First-principles data

- ordered SnS$_{1.25}$Se$_{0.75}$ (Cm, monoclinic), uniaxial strain ∥ [010]: -2.4%: HSE06@PBE theoretical direct gap E$_{g}$,dir 1.078 eV [experiment: unstrained SnS1.25Se0.75 (alloy, P-3m1): optical gap 1.71 eV (300 K, piezoreflectance)]
- α-Cl$_{2}$Zn: HSE06@PBE theoretical direct gap E$_{g}$,dir 5.427 eV